Computed values

HSE run on YAlN2 in P-4m2, Sn substituting for Al, 1 in 8 finished: calculated max. energy gap near E_F = 1.393 eV, calculated energy separation between the highest filled and lowest empty states = 0.000 eV
r²SCAN run on MgPt₅P in P4/mmm, P-site C, 1 out of 4 finished: cell length a = 3.899 Å, c lattice constant = 6.960 Å, mean dopant-site bond length (CN = 8) = 2.440 Å, relative change in volume per atom = -0.588 %
HSE run on LiGeSe2 in P-1, Al substituting for Ge (site 3 of 3), 1 in 6 (remark: doubtful: the run may have ended in a false, metastable or unconverged electronic or spin state) finished: calculated max. energy gap near E_F = 2.023 eV; vs experiment: undoped LiGeSe2 (P-1): band gap = 2.08 eV (UV-visible-NIR diffuse reflectance)
r²SCAN run on SrV₂P₄O₁₄ in P1̄, O-site N (site 5 of 7), 1 out of 28 finished: total magnetization of the cell = 7 Bohr magnetons, largest atomic spin magnetic moment = 1.643 Bohr magnetons